Calculated properties

CsCaBiBr6 (#163) was studied in PET-OMAD-S (machine-learned potential), where its isotropic aggregate VS equals 0.769 km/s and its elastic Debye temperature θD equals 74.29 K. Within MACE-MPA-0 (machine-learned potential), Pb3SnSe4 (#12) (at 1 GPa) is found to have an atomic volume of 29.0 Å3/atom. UAuSb2 (#129) (+1% biaxial strain in the (001) plane) was studied in DFT (PBEsol) (remark: doubtful: the result may have an error that comes from the set-up or the analysis), where its maximum local spin moment equals 2.142 μ_B. In the lab, ZnPo (F-43m) shows a volume of 31.39 Å³/atom (diffraction). Within r2SCAN+SOC, ZnPo (#216) is found to have an atomic volume of 32.1 Å3/atom. In experiments on unstrained LaAlO3 (amorphous), the band gap is 5.6 eV. Within HSE06@PBE, cubic LaAlO3 (-2% biaxial strain in the (001) plane) is found to have a calculated Eg of 4.74 eV. Within HSE06 hybrid DFT, BaCa2GaO4F (#140) is found to have a calculated lowest direct band-gap energy E_dir of 6.046 eV. Within EAM (force field), NiAg4 (#71) is found to have a lowest optical phonon frequency at Γ (imaginary shown as negative) of 59.20 cm^-1. CoPS (#29) was studied in WC, where its atomic volume equals 12.9 Å3/atom. Within PET-MAD-S 1.6 (machine-learned potential), Pt2SbN3 (#4) (remark: doubtful: it relaxed to a cell whose proportions differ from the given one's by over 8%) is found to have an atomic volume of 15.1 Å3/atom. Zr5Zn4Al (#123) was studied in HSE12s (remark: doubtful: it relaxed to a cell whose proportions differ from the given one's by over 8%), where its atomic volume equals 18.7 Å3/atom. Within r2SCAN-L, HfScRu (#47) is found to have an atomic volume of 18.8 Å3/atom. Within GFN1-xTB (tight binding), GeC (#156) (at 10 GPa) is found to have an atomic volume of 11.8 Å3/atom.